Simulation summary

Formula; Symmetry; System; Theory; Remark; Result; observed
zinc-blende aluminum monophosphide; F-43m; +3.6% uniaxial strain along [110], other dimensions held; GGA-PBE; -; "mean distance to the nearest neighbour 2.399 Å; shortest distance from Al to its first shell of neighbours 2.399 Å; longest distance from Al to its first shell of neighbours 2.428 Å"; -
Sn3GePb3; Cm; -; PET-OMAD-S (machine-learned potential); -; lowest optical phonon at the zone centre (negative if imaginary) 17.20 cm⁻¹; -
MgZnSe2; P3m1; -; GGA-PBE; -; hole mass (harmonic mean over directions) 0.348 m_e; -
W4VN5; I4/m; at 1.5 GPa; BLYP; doubtful; "density of states within about 0.2 eV of the Fermi level 0.526 states/eV per atom; largest spin moment on one atom 1.858 μB"; -
Sn5Se2Te3; R-3m; -1.2% uniaxial strain along [0001]; PET-MAD-S 1.6 (machine-learned potential); -; volume 30 Å³/atom; -
Sn3Ge2Pb; P3m1; -; revPBE; -; calculated band gap 0.0 eV; -
Co2PdGe; Fm-3m; -; SevenNet-l3i5 (machine-learned potential); -; volume 13 Å³/atom; -
Sc2InGa2N5; R-3m; -; GGA-PBE; -; "lattice constant a 3.163 Å; lattice constant c 38.38 Å; density 6.205 g/cm³; mean distance to the nearest neighbour 2.209 Å; shortest distance from In to its first shell of neighbours 2.322 Å; longest distance from In to its first shell of neighbours 2.322 Å"; -
NbVN2; P-62m; -; PET-OMAD-S (machine-learned potential); -; volume 10 Å³/atom; -
In2AsF; P4/nmm; -; SevenNet-l3i5 (machine-learned potential); without LO-TO splitting; highest zone-center phonon frequency 189 cm-1; -
Ga2Ir; P4/mmm; on the lattice of Ga2Cu; WC; -; "density of states within about 0.2 eV of the Fermi level 0.433 states/eV per atom; mean Fermi velocity 7.186 10⁵ m/s"; -
Pb2BiTaO6; P4/mmm; -; r²SCAN; -; formation energy -1.6 eV/atom; -
ilmenite-type ZnTiO3; R-3; -; GGA-PBEsol; -; calculated band gap 3.0 eV; band gap 3.06 eV
hcp copper; -; -; SevenNet-0 (machine-learned potential); -; volume 12 Å³/atom; Cu (Fm-3m): volume 11.83 Å³/atom (diffraction)
W3TiS6Se2; Imm2; -; PBE+D3(BJ); -; volume 18 Å³/atom; -
Sc3GaO6; R3; at 4 GPa; LDA; doubtful; hole mass (harmonic mean over directions) 1.377 m_e; -
Bi2Fe2Co2O9; P21/c; -; r²SCAN; -; largest spin moment on one atom 4.050 μB; -
YIn2AlO6; R3; on the lattice of ScIn2AlO6; LDA; doubtful; hole mass (harmonic mean over directions) 3.266 m_e; -
TaZrS4; P2/m; -; PBE+D3(BJ); -; volume 20 Å³/atom; -
CoV2RuO6; R3; +2% biaxial strain in the (0001) plane; MACE-MPA-0 (machine-learned potential); -; "energy relative to the unstrained cell 4.927 meV/atom; mean in-plane stress, positive in tension 3.588 GPa"; -
BiSbSeTe2; -; sheet, +3% uniaxial strain along a shortest lattice vector, other dimensions held; GGA-PBE; -; calculated smallest direct gap 0.934 eV; -
tungsten mononitride; P6_3/mmc; -; PET-OMat-S (machine-learned potential); without LO-TO splitting; highest zone-center phonon frequency 547 cm-1; -
Bi4AsTe4I; C2/m; +1% biaxial strain in the (100) plane; HSEsol; doubtful: the step to a band edge, which was taken from another method's bands, may not hold here; calculated band gap 0.0 eV; -
Co10In3Ga2Si; Pm; -; GGA-PBE; -; formation energy 0.0 eV/atom; -
FeCo2PdNi4; P-4m2; -; EAM (force field); -; "elastic constant C44 100.2 GPa; Poisson's ratio (Hill average) 0.330; longitudinal speed of sound in a polycrystal 5.145 km/s; transverse speed of sound in a polycrystal 2.592 km/s; elastic Debye temperature 382.1 K"; -
ZrTiBi2Br2; -; sheet; GGA-PBEsol; doubtful; net magnetic moment 0.0 μB/atom; -
HfTiS4; P-4m2; -; MACE-MPA-0 (machine-learned potential); -; "elastic constant C11 119.2 GPa; elastic constant C12 118.4 GPa; elastic constant C13 56.97 GPa; elastic constant C33 112.3 GPa; elastic constant C44 -174.7 GPa"; -
CuPt-ordered In2AsSb; R3m; +1% biaxial strain in the (10-10) plane; CHGNet 0.3.0 (machine-learned potential); -; "energy relative to the unstrained cell 0.005 meV/atom; mean in-plane stress, positive in tension 0.018 GPa"; -
SnPb2Ge3; I-4m2; -; r²SCAN; -; density of states within about 0.2 eV of the Fermi level 0.103 states/eV per atom; -
Pt2GeSi; Pmc2_1; -; GGA-PBEsol; -; longest distance from Si to its first shell of neighbours 2.947 Å; -
ScHF2; P4/mmm; -; GGA-PBE; doubtful; mean electron effective mass 2.02 m_e; -
PbSi2C3; Imm2; +2.4% uniaxial strain along [010]; GGA-PBE; -; "lattice constant a 3.279 Å; lattice constant b 10.15 Å; lattice constant c 4.663 Å; density 6.405 g/cm³; mean distance to the nearest neighbour 1.967 Å; shortest distance from C to its first shell of neighbours 1.906 Å"; -